Simulation summary

Formula	Space group	Case	Theory	Remark	Result	experiment
tetragonal Bi2AlIn	I-42d, #122	-	r²SCAN	-	formation energy -0.04 eV per atom	-
tetragonal In2SbP	I-42d, #122	-	HSE06+D3	-	net magnetic moment 0.00 μB per atom	-
orthorhombic Zr6CeO14	Pmm2, #25	-	r²SCANh	-	formation energy -3.73 eV per atom	-
rhombohedral Pd3Se8	R-3, #148	-	r²SCAN, for the best-conducting or the mean polarisation	above a zero of ε1 at 1.15 eV that is too damped to count	energy of the lowest plasmon for the best-conducting or the mean polarisation 20.64 eV	-
rhombohedral PtNiF6	R-3, #148	-	r²SCAN	-	density 6.42 g/cm³; energy above competing phases -86 meV/atom; cohesive energy 3.78 eV/atom	density 6.35 g/cm³ (LiSbF6 type, powder)
Mn5Si3-type Zr5Si3	P63/mcm, #193	-	r²SCAN, with independent particles	-	film's extinction coefficient k at 365 nm 2.33; film's refractive index n at 365 nm 2.48	-
Sc2RhGa	P4/mmm	-	r²SCAN	-	density 6.17 g/cm³; energy above competing phases 24 meV/atom; cohesive energy 4.94 eV/atom; states at Fermi level 0.53 per eV per atom	-
ilmenite nickel titanate	R-3, #148	-	r²SCAN+U	without scattering by spins	lattice thermal conductivity along a at 300 K by the Boltzmann equation in r2SCAN+U 12.00 W/(m K); lattice thermal conductivity along b at 300 K by the Boltzmann equation in r2SCAN+U 12.00 W/(m K); lattice thermal conductivity along c at 300 K by the Boltzmann equation in r2SCAN+U 12.57 W/(m K); lattice thermal conductivity in its best direction at 300 K by the Boltzmann equation in r2SCAN+U 12.57 W/(m K); mean lattice thermal conductivity with one isotope of each element at 300 K by the Boltzmann equation in r2SCAN+U 12.32 W/(m K)	-
tetragonal Au2Pd8Ge	P4/mmm, #123	-	r²SCAN	-	density 12.60 g/cm³; energy above competing phases 14 meV/atom; cohesive energy 4.14 eV/atom; states at Fermi level 0.79 per eV per atom	-
ZrTe2	P-3m1	-	r²SCAN	-	spin polarisation of the current, negative for the minority spin 0.00 %; lowest plasma frequency of any direction 1.53 eV; highest plasma frequency of any direction 2.64 eV; resistivity times mean free path 47.8 10⁻¹⁶ Ω m²; resistivity times mean free path, along the best axis 38.2 10⁻¹⁶ Ω m²; resistivity times mean free path, along the worst axis 96.3 10⁻¹⁶ Ω m²	-
monoclinic InAsTe3	P21/m, #11	-	Boltzmann equation in r²SCAN+rVV10	-	mean width of the phonons, as a share of their frequency, at 300 K by the Boltzmann equation in r2SCAN 4.98 %	-
cubic FeAcO3	Pm-3m, #221	-	r²SCAN+U with the gap of HSE06, with independent particles	-	film's extinction coefficient k at 248 nm 0.72; film's refractive index n at 248 nm 3.15	-
orthorhombic TaCsB2O6	Pmn21, #31	-	r²SCAN	-	volume 14.6 Å³ per atom	volume 14.41 Å³/atom (diffraction)
trigonal Al2GaNi2(11-20)	P-3m1, #164	without spin polarization	r²SCAN	-	work function 4.83 eV	-
hexagonal NiHf6Te2(10-10)	P-62m, #189	without spin polarization	r²SCAN	-	work function 3.86 eV	-
orthorhombic InNi4Sb	Cmcm, #63	-	r²SCAN+rVV10	-	width of the hyperbolic range of photon energy 0.00 eV; chroma C* 9; lightness L* 80.2; redness a* 1; yellowness b* 9; least plasma energy over polarisations 2.68 eV	-
monoclinic ZrCu2Tl2Te4(0 0 1)	C2/m, #12	-	r²SCAN	-	surface energy 0.13 J/m²	-
monoclinic Sn3Tl2Au	Cm, #8	-	r²SCAN	-	density 9.50 g/cm³; energy above competing phases 45 meV/atom; cohesive energy 2.90 eV/atom; states at Fermi level 0.35 per eV per atom	-
tetragonal SnCrCuS4	P4122, #91	-	r²SCAN	-	largest atomic moment 2.73 μB; magnetisation 0.00 T; lead of parallel spins over the best other order -22 meV per magnetic atom	-
tetragonal Mn3Ta5	P4/mmm, #123	-	r²SCAN	-	density 14.67 g/cm³; energy above competing phases 13 meV/atom; cohesive energy 6.23 eV/atom; states at Fermi level 0.30 per eV per atom	-
Rb2CuTaTe4	Fddd	-	r²SCAN	-	formation energy -0.78 eV per atom	-
Cr3Si-type trimolybdenum silicide	-	-	r²SCAN	-	width of the hyperbolic range of photon energy 0.00 eV; chroma C* 1; lightness L* 81; redness a* 0.00; yellowness b* -1; least plasma energy over polarisations 5.85 eV	-
orthorhombic CaSr2Sb2(0 0 1)	Ibam, #72	-	r²SCAN+rVV10	-	surface energy 0.65 J/m²	-
tetragonal Cu2ZrSi2	I4/mmm, #139	-	r²SCAN	-	resistivity at 300 K of a square wire 8 nm wide in r2SCAN, with any correction for spin-orbit coupling 65.9 μΩ cm; Drude lifetime of the electrons at 300 K in r2SCAN, with any correction for spin-orbit coupling 20.9 fs; phonon-limited resistivity at 77 K by Ziman's formula in r2SCAN, with any correction for spin-orbit coupling 3.54 μΩ cm; plasma energy in r2SCAN, with any correction for spin-orbit coupling 3.00 eV; rise of the phonon-limited resistivity with temperature at 300 K 0.379 % per K; ratio of the highest to the lowest resistivity by direction in r2SCAN, with any correction for spin-orbit coupling 1.20	-
monoclinic Bi2AsS2	C2/m, #12	-	Boltzmann equation in r²SCAN+rVV10	-	share of the lattice thermal conductivity that is tunnelling between modes at 300 K by the Boltzmann equation in r2SCAN 5.60 %; ratio of the best direction's lattice thermal conductivity to the worst's at 300 K by the Boltzmann equation in r2SCAN 2.96; lattice thermal conductivity in its worst direction at 300 K by the Boltzmann equation in r2SCAN 1.18 W/(m K); mean width of the phonons, as a share of their frequency, at 300 K by the Boltzmann equation in r2SCAN 3.15 %; mean lattice thermal conductivity in r2SCAN with dispersion forces at 300 K 2.01 W/(m K)	-
tetragonal CaSr4Te5	I4/m, #87	-	r²SCAN+rVV10	-	shear modulus 24 GPa; Young's modulus 59 GPa	-
rhombohedral Al2Zn3Se6	R3, #146	-	r²SCAN+rVV10	-	formation energy -0.90 eV per atom	-
cubic InNaSe2	Fd-3m, #227	-	HSE06	-	calculated band gap 1.94 eV	-
rhombohedral ZnY2Te	R-3m, #166	spin-orbit: if heavy	Ziman's formula (on r²SCAN's electron-phonon coupling, with PBEsol's spin-orbit correction)	-	rise of the phonon-limited resistivity with temperature at 300 K in r2SCAN, with any correction for spin-orbit coupling 0.348 % per K	-
tetragonal Ga2FeMn	P4/mmm, #123	-	r²SCAN	-	density 7.74 g/cm³; energy above competing phases -2 meV/atom; cohesive energy 3.58 eV/atom; states at Fermi level 0.44 per eV per atom	-
perovskite samarium chromite(1 1 1)	-	-	r²SCAN+U	may be polar	surface energy 1.97 J/m²	-
tetragonal Hf2SbO2	I4/mmm, #139	-	phonons alone in PBEsol, at 300 K	-	mean free path of electrons at 300 K 9.7 nm	-